DFT results

Compound & Space group & Case & Theory & Remark & Result & experimental value \\
\hline
Zr2Ti3Si4 & P21/c & - & DFT-LDA & - & DOS near E_F (about ±0.4 eV) 0.637 states/eV per atom & - \\
TaMo6 & R-3, no. 148 & - & EAM (force field) & without LO-TO splitting & highest Γ-point phonon frequency 257 cm-1 & - \\
(100)-oriented Ba2UCuO6 surface & I4/m, no. 87 & 11.4 Å slab & CHGNet 0.3.0 (machine-learned potential) & - & surface formation energy 0.63 J/m^2 & - \\
(100)-oriented CsNaHgTe2 surface & I-4m2, no. 119 & 7.1 Å slab & HISS+SOC & - & ionisation energy 4.46 eV & - \\
Na3WO4Cl & P4/nmm, no. 129 & P_O, 1 out of 16 & MS0 & doubtful: it includes the strain energy of another functional's geometry & substitutional energy 5.74 eV & - \\
Rb2MgHF3 & Immm, no. 71 & - & DFT-LDA & - & directionally averaged hole effective mass (harmonic mean) 2.105 m₀ & - \\
HfZr2Zn3 & P4/mmm, no. 123 & - & SOGGA & - & DOS near E_F (about ±0.2 eV) 0.252 states/eV per atom & - \\
stishovite (SiO2) & P42/mnm & - & HSE & - & calculated largest energy gap near the Fermi level 7.771 eV; calculated highest occupied to lowest unoccupied eigenvalue gap 7.771 eV & optical gap = 8.75 eV (single crystal, 290 K, optical absorption threshold) \\
ScBi2S4Br & C2/m, no. 12 & S_Br^×, calculated in a cell of 48 atoms & DFT-LDA & - & net magnetic moment of the simulation cell (spin only) 0.987 μ_B & - \\
Ni3Cu7 & C2/m, no. 12 & - & HSE & - & calculated bandgap 0.00 eV & - \\
Mg3La4Ge & P4/mmm, no. 123 & Cd_Mg (14-fold site), 1 out of 12 & mBEEF & doubtful: it includes the strain energy of another functional's geometry & substitutional energy -0.54 eV & - \\
SnSiS3 & R3c, no. 161 & - & AK13 & - & directionally averaged hole effective mass (harmonic mean) 0.577 m₀ & - \\
YSc2Al3N6 & P-3m1, no. 164 & V_Sc^×, calculated in a cell of 48 atoms & optB88-vdW & doubtful: the moment doesn't fit the electron count, so bands are partly filled on this k-mesh & net magnetic moment of the simulation cell (spin only) 1.576 μ_B; highest spin moment of any atom 0.238 μ_B & - \\
(101)-oriented Rh3Si surface & I4/mcm, no. 140 & 4.3 Å slab & GGA-PBEsol & - & DOS near E_F (about ±0.2 eV) 1.433 states/eV per atom & - \\
AuAgCuIn3 & C2/m, no. 12 & Au_Ag^×, relative to the pure elements, supercell of 36 atoms & r²SCAN & - & formation energy -0.36 eV & - \\
Ti5Ge3 & P63/mcm & Co substituting for Ge, 1 in 12 & r²SCAN & - & substitutional energy 1.98 eV & - \\